1. NbTaBaO6 (space group P312): r2SCAN meta-GGA mean atomic volume 16 Å³/atom
2. NbTeSe (space group P63mc): r2SCAN+D4 mean atomic volume 25 Å³/atom
3. Sb2OS2 (space group P21/c): r2SCAN+D4 mean atomic volume 22 Å³/atom; vs lab value: Sb2OS2 (P-1): volume = 22.01 Å³/atom (diffraction)
4. SrCN2 (space group I4/mcm): HSE06 hybrid DFT mean atomic volume 14 Å³/atom; vs lab value: SrCN2 (R-3m): volume = 17.12 Å³/atom (293 K, diffraction)